DFT results

When Ba2CoH6O6 (P21/c) is measured, a = 6.085 Å (298 K, diffraction, on the paper's own axes). Within DFT (PBE), Ba2CoH6O6 (space group No. 14) is found to have a lattice parameter a of 5.974 angstrom, a unit-cell edge length b of 6.509 angstrom, a c lattice constant of 10.30 angstrom, a mass per unit volume of 4.372 g/cc, a mean nearest-neighbour distance of 1.276 angstrom and an interaxial angle β in the conventional cell of 124.2 °.
Hg4S2SeTe (space group No. 156) (P3m1 order with 40% unlike pairs) was studied in DFT (PBEsol), where its lattice parameter a equals 4.313 angstrom, its c lattice constant equals 14.19 angstrom, its mass per unit volume equals 7.797 g/cc and its mean nearest-neighbour distance equals 2.598 angstrom.
Cu4Nb2TaTi (space group No. 99) was studied in DFT (r2SCAN), where its lattice parameter a equals 3.189 angstrom, its c lattice constant equals 11.68 angstrom, its mass per unit volume equals 9.350 g/cc, its mean nearest-neighbour distance equals 2.621 angstrom, its distance from copper to the closest atom in its first coordination shell equals 2.567 angstrom and its distance from Cu to its farthest first-shell neighbor equals 2.707 angstrom.
Experiment gives Au2P3 (C2/m) a = 5.863, b = 14.439, c = 4.674 Å (X-ray diffraction, on the paper's own axes). Au2P3 (space group C2/m) (at 1.5 GPa) was studied in DFT (PBE), where its lattice parameter a equals 5.890 angstrom, its unit-cell edge length b equals 14.52 angstrom, its c lattice constant equals 4.720 angstrom, its mass per unit volume equals 8.438 g/cc, its mean nearest-neighbour distance equals 2.270 angstrom and its distance from gold to the closest atom in its first coordination shell equals 2.351 angstrom.
MoS8TaW2 (space group No. 187) (+1% biaxial strain in the (0001) plane) was studied in PBE+D3(BJ), where its lattice parameter a equals 3.222 angstrom, its c lattice constant equals 24.02 angstrom, its mass per unit volume equals 6.929 g/cc, its mean nearest-neighbour distance equals 2.427 angstrom, its distance from tungsten to the closest atom in its first coordination shell equals 2.421 angstrom and its distance from W to its farthest first-shell neighbor equals 2.422 angstrom.
Within DFT (PBE), CdClI2Rb (space group No. 123) (at 4 GPa) is found to have a lattice parameter a of 5.768 angstrom, a c lattice constant of 5.071 angstrom, a mass per unit volume of 4.794 g/cc, a mean nearest-neighbour distance of 2.936 angstrom and a Cd-site bond length averaged over the 2 nearest neighbours of 2.536 angstrom.
Experiment gives AgInTe2 (chalcopyrite, I-42d) a density of 6.12 g/cm³ (X-ray). Within DFT (PBEsol), AgInTe2 (space group R3m) is found to have a lattice parameter a of 4.365 angstrom, a c lattice constant of 19.33 angstrom, a mass per unit volume of 7.463 g/cc, a mean nearest-neighbour distance of 2.853 angstrom, a distance from tellurium to the closest atom in its first coordination shell of 2.761 angstrom and a distance from Te to its farthest first-shell neighbor of 2.966 angstrom.
CoFeMnPd (space group No. 38) (-3% biaxial strain in the (001) plane) was studied in DFT (PBE), where its lattice parameter a equals 4.054 angstrom, its unit-cell edge length b equals 5.811 angstrom, its c lattice constant equals 8.674 angstrom, its mass per unit volume equals 8.975 g/cc, its mean nearest-neighbour distance equals 2.461 angstrom and its distance from manganese to the closest atom in its first coordination shell equals 2.453 angstrom.
Within DFT (PBE), CCr5Pd15 (space group No. 123) is found to have a lattice parameter a of 3.999 angstrom and a c lattice constant of 19.43 angstrom.
Within DFT (LDA), CN2NbW2 (space group No. 187) (-1.2% uniaxial strain along [0001]) is found to have a lattice parameter a of 2.896 angstrom, a c lattice constant of 8.369 angstrom, a mass per unit volume of 13.68 g/cc, a mean nearest-neighbour distance of 2.170 angstrom, a distance from niobium to the closest atom in its first coordination shell of 2.201 angstrom and a distance from Nb to its farthest first-shell neighbor of 2.201 angstrom.
Within DFT (PBE), CrDy3Mg2S8 (space group No. 166) is found to have a lattice parameter a of 7.775 angstrom and a c lattice constant of 18.74 angstrom.
Experiment gives Li2BeSiO4 (Pc) a = 4.702 Å (single crystal, single-crystal X-ray diffraction, on the paper's own axes). Experiment gives unstrained Li2BeSiO4 (liberite, Pc) a density of 2.69 g/cm³ (from X-ray cell). Li2BeSiO4 (space group Pc) (+2.25% uniaxial strain along [010]) was studied in DFT (PBEsol), where its lattice parameter a equals 4.690 angstrom, its unit-cell edge length b equals 5.055 angstrom, its c lattice constant equals 7.651 angstrom, its mass per unit volume equals 2.665 g/cc, its mean nearest-neighbour distance equals 1.718 angstrom and its distance from oxygen to the closest atom in its first coordination shell equals 1.638 angstrom.
Within DFT (PBE), HfO6SnSr2 (space group No. 12) is found to have a lattice parameter a of 10.03 angstrom, a unit-cell edge length b of 5.807 angstrom, a c lattice constant of 5.826 angstrom, a mass per unit volume of 6.829 g/cc, a mean nearest-neighbour distance of 2.171 angstrom and an interaxial angle β in the conventional cell of 125.5 °.
Within DFT (PBE), Fe2Co3Ag3 (space group P4mm) is found to have a lattice parameter a of 3.905 angstrom, a c lattice constant of 7.296 angstrom, a mass per unit volume of 9.137 g/cc and a mean nearest-neighbour distance of 2.539 angstrom.
Within rev-vdW-DF2, CrTe4V (space group No. 10) is found to have a lattice parameter a of 6.198 angstrom, a unit-cell edge length b of 3.721 angstrom, a c lattice constant of 6.565 angstrom, a mass per unit volume of 6.728 g/cc, a mean nearest-neighbour distance of 2.691 angstrom and an interaxial angle β in the conventional cell of 90.35 °.
Ti3VO6 (space group Pm) (-1% uniaxial strain along [010]) was studied in DFT (PBEsol), where its lattice parameter a equals 4.870 angstrom, its unit-cell edge length b equals 2.874 angstrom, its c lattice constant equals 7.656 angstrom, its mass per unit volume equals 4.652 g/cc, its mean nearest-neighbour distance equals 1.972 angstrom and its distance from oxygen to the closest atom in its first coordination shell equals 1.916 angstrom.